| Formula | Space group | Case | Method | Remark | Result | experimental value |
|---|---|---|---|---|---|---|
| RbKAu2SeS | Amm2 | - | r²SCAN | - | mean atomic volume 30 Å³ per atom | - |
| In2Al2N3Sb | Pm | +1.5% biaxial strain in the (100) plane | PET-OMat-S (machine-learned potential) | without LO-TO splitting | highest Γ-point phonon frequency 675 cm-1 | - |
| calcium palladium silicide (CaPdSi) | P4/nmm | - | PBEsol | - | incompressibility 71 GPa | - |
| AgNiGaAl | P4mm | - | HSE06 | without LO-TO splitting | highest Γ-point phonon frequency 286 cm-1 | - |
| Ag3Au3H4F2 | Cm | - | vdW-DF2 | - | direction-averaged hole mass mh (harmonic mean) 1.108 mₑ | - |
| Ga2SnSi3O11 | P1 | - | MS1 | - | electron effective mass 0.60 mₑ | - |
| strontium zirconium titanium oxide (Sr2ZrTiO6) | C2/m | -1.6% biaxial strain in the (001) plane | r²SCAN | - | maximum distance from Sr to its first-shell neighbors 2.619 angstrom; strain component in the direction normal to (001) 1.210 % | - |
| indium gallium aluminum phosphide (InGa2AlP4) | P-4m2 | +0.5% biaxial strain in the (001) plane | PBEsol | - | strain energy 0.333 meV/atom; direction-averaged in-plane stress σip (positive for tension) 0.597 GPa | - |
| Ga5AlAs2Sb4 | P3m1 | - | HSE06 | - | ΔHf -0.3 eV per atom | - |
| barium tin sulfide (BaSnS2) | P2_1/m | - | r²SCAN | - | incompressibility 35 GPa | - |
| NbSe2Br2 | P-1 | - | rVV10 | - | mean atomic volume 27 Å³ per atom | volume 26.08 Å³/atom (293 K, diffraction) |
| NbS2 (niobium disulfide) | R-3m | -0.5% biaxial strain in the (0001) plane | HSE06+D3(BJ) | - | lowest optical-branch frequency at the BZ center (negative for an imaginary mode) 240.4 cm-1 | - |
| vacancy-ordered double perovskite cesium hafnium bromide | Fm-3m | started as I4/m | PET-OMAD-S (machine-learned potential) | - | mean atomic volume 35 Å³ per atom | - |
| barium calcium niobium boride (BaCaNb2B8) | Immm | - | r²SCAN | - | theoretical E_gap 0.0 eV | - |
| Ba2SeH2 | P-3m1 | - | HSE06 | - | ΔHf -1.2 eV per atom | - |
| FeNi4 | I4/m | - | TM | - | mean atomic volume 11 Å³ per atom | - |
| CsRbPb2I6 | Pmn21 | - | MACE-MPA-0 (machine-learned potential) | - | mean atomic volume 48 Å³ per atom | - |
| GeSbS3 | R-3 | - | rVV10 | - | direction-averaged hole mass mh (harmonic mean) 0.400 mₑ | - |
| LiAg2SO4F | P-42m | - | TPSS | - | electron effective mass 0.48 mₑ | - |
| intermetallic HfPt2Au | I4/mmm | +1% biaxial strain in the (001) plane | PBEsol | - | mean atomic volume 17 Å³ per atom | - |
| Ti3GaN | Pm-3m | - | LAK | - | near-Fermi-level density of states (DOS, window half-width ≈ 0.4 eV) 1.072 states/eV per atom | - |
| iron gallium telluride (FeGa2Te4) | P-42m | - | MACE-MPA-0 (machine-learned potential) | not the ground state | C44 24.98 GPa; Poisson's ratio νH in the Hill approximation 0.277; longitudinal sound velocity vl (polycrystalline) 3.283 km/s; isotropic aggregate VS 1.824 km/s; Debye temperature from elastic wave velocities 192.1 K | - |
| Ti2W3 | R-3m | - | PBEsol | - | near-Fermi-level density of states (DOS, window half-width ≈ 0.2 eV) 1.131 states/eV per atom; Drude ħω_p (rms average over x, y and z) 5.035 eV; Drude ħω_p (ab-plane component) 5.000 eV; unscreened plasma frequency along c 5.106 eV; direction-averaged ρλ 7.769 10⁻¹⁶ Ω m²; ρ0λ within the basal plane 7.811 10⁻¹⁶ Ω m² | - |
| hafnium zinc silicide (HfZn2Si) | P4/mmm | - | LDA | - | near-Fermi-level density of states (DOS, window half-width ≈ 0.2 eV) 0.323 states/eV per atom; average Fermi velocity 7.347 10⁵ m/s | - |
| MoO3 | P63 | - | LDA | - | mean atomic volume 12 Å³ per atom | MoO3 (Pnma): volume 12.68 Å³/atom (diffraction) |
| GaAl3AsSb3 | Amm2 | - | N12 | - | lowest optical-branch frequency at the BZ center (negative for an imaginary mode) 49.35 cm-1 | - |
| gadolinium lithium oxide (GdLiO2) | R-3m | - | PBEsol | - | ΔHf -2.8 eV per atom | - |
| Li2Se (lithium selenide) | Fdd2 | - | HSE06 | - | theoretical E_gap 3.7 eV | - |
| Ni2Co3 | R-3m | - | MACE-MPA-0 (machine-learned potential) | - | incompressibility 209 GPa | - |
| Mg3Hf2ZrIr3In3 | Imm2 | - | PBEsol | doubtful | electron effective mass 1.06 mₑ | - |
| intermetallic Mg6AlGa | P4/mmm | - | PET-OMat-S (machine-learned potential) | - | mean atomic volume 21 Å³ per atom | - |
| Na2InPb | F-43m | - | LDA | without LO-TO splitting | highest Γ-point phonon frequency 161 cm-1 | - |